[PET-OMATPES (a learned potential that was trained on r2SCAN), at its own relaxed structure and not DFT's] tetragonal thallium monoselenide: energy of formation = -0.38 eV per atom [experiment: formation enthalpy = -0.318 eV/atom (298 K)]
[vdW-DF3-opt2] monoclinic AuSe (gold monoselenide) [C2/m, #12]: lattice constant a = 7.975 Å, lattice constant b = 3.751 Å, lattice constant c = 6.462 Å, cell angle β = 108.14 degrees [experiment: a = 8.355, b = 3.663, c = 6.262 Å (X-ray diffraction, on the paper's own axes)]
[optB88-vdW] orthorhombic MoBr3 (molybdenum(III) bromide) [Pmmn, #59]: calculated least direct gap = 1.27 eV
[AM05] tetragonal CoSb2O6 (cobalt(II) antimonate) [P42/mnm, #136]: volume = 11.4 Å³ per atom [experiment: volume = 11.14 Å³/atom (diffraction)]
[B3LYP] rock-salt baria [Fm-3m, #225]: electronic permittivity = 3.60 [experiment: electronic permittivity = 3.83]
[B3LYP] jadarite (B3HLiNaO8Si): bulk modulus = 55 GPa
[BLYP] tetragonal BaMn2P2 [I4/mmm, #139]: lattice constant a = 4.037 Å, lattice constant c = 13.212 Å [experiment: a = 4.038, c = 13.065 Å (ThCr2Si2-type tetragonal, 300 K, powder XRD)]
[r2SCAN+rVV10] gahnite (zinc aluminate): energy of formation = -2.95 eV per atom [experiment: formation enthalpy = -2071 kJ/mol (298 K)]
[DFT (LDA)] tetragonal MnNi [P4/mmm, #123]: spin moment of Mn = 2.45 μB, spin moment of Ni = 0.00 μB [experiment: MnNi (tetragonal, P4/mmm): ordered moment = 4 μB (for Mn, 0 K)]
[PBE0] orthorhombic Cu2MgS4Si [Pmn21, #31]: energy of formation = -0.87 eV per atom
[PBE, Reuss's bound, as under hydrostatic pressure] Na2Mg(CO3)2 [R-3]: bulk modulus = 58 GPa [experiment: bulk modulus = 71.1 GPa (single crystal, synchrotron single-crystal XRD in a diamond-anvil cell to 13.7 GPa)]
[RPBE] monoclinic Br2Hg3Se2 [C2/m, #12] (remark: it relaxed far from the starting structure): lattice constant a = 20.800 Å, lattice constant b = 10.412 Å, lattice constant c = 10.274 Å, cell angle β = 88.18 degrees [experiment: a = 17.529, b = 9.408, c = 9.775 Å (on the paper's own axes)]
[optB88-vdW] cubic MnPd [Pm-3m, #221]: volume = 14.5 Å³ per atom [experiment: volume = 15.63 Å³/atom (diffraction)]
[HSE06+D3] ferroelectric tin hexathiohypodiphosphate: energy of formation = -0.43 eV per atom
[HSE06+D3] cubic Yb (ytterbium) [Fm-3m, #225]: lattice constant a = 5.330 Å [experiment: a = 5.46 Å (fcc, 298 K)]
[HSE06+D3] cyanospinel dipotassium tetracyanozincate: energy of formation = -0.13 eV per atom [experiment: formation enthalpy = -100 kJ/mol (298 K)]